First-principles data

Crystal  Symmetry  System  Method  Remark  Calculated direct band gap [eV]  measured
KAlMo₂O₈(101̄0)  P3̄m1  4.9 Å slab  HSE06@PBE  -  2.119  -
rock-salt SrS  Fm3̄m  -  PBE0@PBE  -  4.790  smallest direct gap 4.83 eV (NaCl type, single crystal, 2 K, direct gap at X point)
HfSiO₄  F4̄3m  -  HSE06@PBE  -  6.356  -
SnSSe  Cm  sheet, 1 layer  PBE+D3(BJ)  -  0.874  -
TaNbO5  Cm  -  PBE  -  2.893  -
ordered Cs₀.₅K₀.₅F(110)  P4/mmm  8.8 Å slab  PBE+D3  doubtful  5.032  -
BaGeF₆(112̄0)  R3̄m  3.7 Å slab  HSE06@PBE  -  8.211  -
Cd₃S₂Se(112̄0)  P3m1  8.5 Å slab  PBE  -  1.545  -
ordered Ga₀.₅Al₀.₅As₀.₅Sb₀.₅(112̄0)  R3m  4.2 Å slab  PBE  -  1.527  -
NaBiS₂  R3̄m  -  PBE+D3(BJ)  -  1.640  NaBiS2 (alloy, Fm-3m): band gap 1.4 eV (nanostructure, optical absorption)
BaCl₂  -  (001) thin film, ≈9 Å thick, Cl → F substitution at the outermost Cl sites  HSE06  -  5.996  -
In2MoO6  P42/mnm  -  PBE  -  0.887  -
ordered CdS₀.₅Se₀.₅  R3m  -  HSE06@PBE  -  1.394  -
theta-Al₂O₃(100)  -  5.8 Å slab  HSE06  -  5.900  bulk Al2O3 (corundum (alpha), R-3c): optical gap 8.8 eV (300 K, optical spectroscopy)
Li₃Ga₂AlO₆(010)  C2/m  13.0 Å slab  HSE06@PBE  -  4.434  -
AlCl3  C2/m  -  PBE0@PBE  -  7.447  -
ordered W₀.₅Mo₀.₅SSe  Cm  -  PBE+D3(BJ)  -  1.399  W0.5Mo0.5SSe (alloy, P63/mmc): optical gap 1.74 eV (nanostructure, UV-Vis absorbance)
orthorhombic InS(001)  -  5.9 Å slab  HSE06  -  1.687  bulk InS (Pnnm): smallest direct gap 2.44 eV (single crystal, 300 K, optical measurements)
BaAu₂PbO₄(010)  C2/m  7.6 Å slab  revPBE  -  0.224  -
SnGeO4  I-4m2  -  RPBE  -  2.082  -
PtSnMoSe₆  R3  2D slab, 1-layer  rev-vdW-DF2  -  0.481  -
YScInN₃  -  (010) thin film, approximately 7 Å thick, indexed in the ordered unit cell, with La on the outermost Y sites  HSE06  -  2.396  -
Mg5ZnO6  C2/m  (100) surface, 6.3 Å film  PBEsol  -  3.218  -
ordered AgCl₀.₅Br₀.₅  R3̄m  -  HSE06@PBE  -  2.080  -
α-Sn(110)  -  9.4 Å slab, dangling bonds saturated with H  PBE  -  0.266  bulk Sn (α (gray tin), Fd-3m): band gap 0.0 eV (zero-gap)
BiSbSeTe2  P2/m  sheet, 2 layers  HSE06  -  0.753  -
MoSeTe  P3̄m1  -  HSE06@PBE  -  1.830  -
orthorhombic LaGaO3  Pnma  -  PBE+D3  -  3.789  band gap 4.4 eV (orthorhombic perovskite)
SrCa₂F₆  -  (110) thin film, t_film ≈ 10 Å, surface ∥ parent {111}_cubic, outermost F → H  PBE0@PBE  -  6.286  -
TiSnO₄  I4̄m2  -  HSE06  -  4.212  -
ordered SbSBr₀.₅I₀.₅  Pmn2₁  2D slab, 1-layer  PBEsol+D3  -  1.754  -
tetragonal GeO₂(101)  -  4.8 Å slab  HSE06@PBE  -  5.272  bulk GeO2 (rutile, P42/mnm): band gap 4.68 eV